* Hf$_2$NbTe$_2$ (space group I4/mmm, tetragonal): phonons alone in PBEsol, at 300 K electron mean free path at 300 K 7.2 nm
* ABW-type CsFeSiO$_4$: r²SCAN magnetization M 0.00 μ_B/atom
* Mn$_4$Fe$_2$Ga$_3$ (space group I4/mmm, tetragonal): r²SCAN bulk modulus K 108 GPa
* VNiAs (space group Pnma, orthorhombic): r²SCAN+rVV10 ρ 7.81 g/cm^3, ΔE vs. competing phases -29 meV atom⁻¹, crystal binding energy relative to isolated atoms 4.82 eV per atom, electronic density of states at the Fermi level N(E$_F$) 0.42 per eV per atom
* bismuth arsenide (BiAs) (space group R3m, rhombohedral): r²SCAN+rVV10 magnetization M 0.00 μ_B/atom
* Zn$_3$Se$_2$S(101) slab (space group Cc, monoclinic): r²SCAN E$_{surf}$ 0.46 J/m^2
* FeSiB (space group Cmcm, orthorhombic): r²SCAN reflectivity at 58.4 nm (TDDFT) 27.7 %, reflectivity at 30.4 nm (TDDFT) 0.62 %, TDDFT absorption depth at 58.4 nm 11.8 nm, TDDFT absorption depth at 30.4 nm 33.9 nm
* Hg$_2$GeTe$_4$(110) slab (space group I$\bar{4}$, tetragonal): r²SCAN+D4 E$_{surf}$ 0.39 J/m^2
* AuI$_2$ (space group P$\bar{1}$, triclinic): r²SCAN+rVV10 bulk modulus K 17 GPa
* palmierite-type Ba$_3$Nb$_2$O$_8$ (space group R$\bar{3}$m, rhombohedral): r²SCANh volume per atom 17.4 A^3/atom; vs experiment: volume = 17.29 Å³/atom (diffraction)
* Zr$_4$SiC$_3$ (space group P6$_3$/mmc, hexagonal), compare: mixture: PBEsol against the same mixture relaxed again ΔE vs. competing-phase mixture (PBEsol) 44 meV atom⁻¹
* InSe (space group P63mc), temperature: 600, bands: hse06, carriers: electrons, doping: 19: perturbation theory (r²SCAN) ε$_{inf}$ specified in the AMSET settings 7.1
* Ti$_3$GaO (space group Pm$\bar{3}$m, cubic): GGA-PBEsol volume per atom 13.3 A^3/atom
* AuGaSe$_2$(010) slab (space group Cc, monoclinic): r²SCAN+rVV10 E$_{surf}$ 0.45 J/m^2
* Ca$_3$LaIn$_4$ (space group R$\bar{3}$m, rhombohedral): r²SCAN+rVV10 ρ 5.21 g/cm^3, ΔE vs. competing phases 9 meV atom⁻¹, crystal binding energy relative to isolated atoms 3.28 eV per atom, electronic density of states at the Fermi level N(E$_F$) 0.53 per eV per atom
* Rb$_5$GdMo$_4$O$_{16}$ (space group P2/m, monoclinic): r²SCAN+U (remark: the magnetic order is undecided) maximum magnetic moment on an individual atom 6.86 μ_B, net magnetization 0.17 T, E(lowest non-FM order) − E(FM) 0.0 meV per magnetic atom
* Tm$_4$Ir$_7$Ge$_6$ (space group Im$\bar{3}$m, cubic): r²SCAN ρ 14.34 g/cm^3, ΔE vs. competing phases -126 meV atom⁻¹, electronic density of states at the Fermi level N(E$_F$) 0.29 per eV per atom
* Ti6Sn2O (space group I4/mmm), no spin: r²SCAN ΔE$_f$ -0.88 eV per atom
* LiZnInF6 (space group P321): strained cells' levels (r²SCAN, without spin-orbit coupling) electron deformation potential 2.7 eV
* orthorhombic iron tetraboride(101) slab: r²SCAN electron work function 4.82 eV
* calcite-type aluminium orthoborate (space group R$\bar{3}$c, rhombohedral): r²SCAN calculated Kane energy at the minimum direct band gap 0.21 eV
* Ag$_2$ZnSiTe$_4$ (space group I$\bar{4}$, tetragonal), carriers: holes: HSE06 with spin-orbit coupling where it matters, averaged at 300 K, over all directions direction-averaged hole mass from HSE06 0.43 m₀
* Mg$_4$VO$_5$ (space group C2/m, monoclinic), temperature: 300: r²SCAN+U Γ$_{4ph}$/Γ$_{total}$ of heat-carrying phonons at 300 K (r2SCAN+U, BTE) 6.4 %, MFP above which phonons contribute half of κ$_L$ at 300 K from the Boltzmann transport equation with r²SCAN+U 47.2 nm
* Ni$_{11}$NbO$_8$(BO$_3$)$_4$ (space group C2/c, monoclinic): r²SCAN+U MFP above which phonons contribute half of κ$_L$ at 300 K from the Boltzmann transport equation with r²SCAN+U 65.6 nm, Γ$_{4ph}$/Γ$_{total}$ of heat-carrying phonons at 300 K (r2SCAN+U, BTE) 3.4 %
* RbCu$_2$TaTe$_4$ (space group Ama2, orthorhombic): r²SCAN phononic thermal conductivity κ$_{ph}$ parallel to the crystallographic a axis at 300 K from the BTE at the r2SCAN level 0.28 W m⁻¹ K⁻¹, lattice thermal cond. κ$_{latt}$ ∥ b (T = 300 K, r2SCAN, Boltzmann eq.) 0.16 W m⁻¹ K⁻¹, c-axis lattice thermal conductivity at 300 K from the Boltzmann transport equation with r2SCAN 0.48 W m⁻¹ K⁻¹, κ-weighted median phonon MFP (r2SCAN, BTE, 300 K) 5.8 nm, r2SCAN-BTE orientationally averaged lattice thermal conductivity at 300 K in the isotopically pure limit 0.31 W m⁻¹ K⁻¹, τ$_{4ph}$⁻¹/τ$_{tot}$⁻¹ for heat-carrying modes (r2SCAN-BTE, T = 300 K) 29.7 %
* Ca$_3$Ni$_4$Si$_4$(114) slab (space group Immm, orthorhombic), without spin polarization: r²SCAN electron work function 3.78 eV
* Ba3PtSb2 (space group Pnma), element: Sb: PBEsol, harmonic minimum PBEsol ω$_{opt}$ at Γ (< 0 if imaginary) 31 cm^-1, ω$_{max}$(Γ) (PBEsol, no NAC) 141 cm^-1, minimum phonon wavenumber over wave vectors that double the unit cell (DFT-PBEsol, negative when imaginary) 19 cm^-1, most negative phonon frequency (PBEsol, 0 if no imaginary modes) 0 cm^-1, maximum lattice vibrational frequency at the PBEsol level 143 cm^-1, average phonon frequency (PBEsol) 84 cm^-1
* antiperovskite La$_3$InN (space group Pm$\bar{3}$m, cubic): r²SCAN ΔE$_f$ -1.04 eV per atom
* ScGa3N4 (space group Cm): an optimally tuned hybrid (PBE-based, with a spin-orbit correction) calculated band gap indirectness (E$_{dir}$ − E$_g$) from the optimally tuned hybrid 0.05 eV
* Zr$_2$Cu$_2$Zn$_{15}$ (space group R$\bar{3}$m, rhombohedral): r²SCAN ΔE$_f$ -0.19 eV per atom
* SrPt3As (space group P4mm): r²SCAN magnetization M 0.00 μ_B/atom
* chromium(II) orthophosphate (Cr$_3$(PO$_4$)$_2$) (space group P2$_1$/c, monoclinic): r²SCAN+U rigidity modulus 46 GPa, Young's modulus (Y) 120 GPa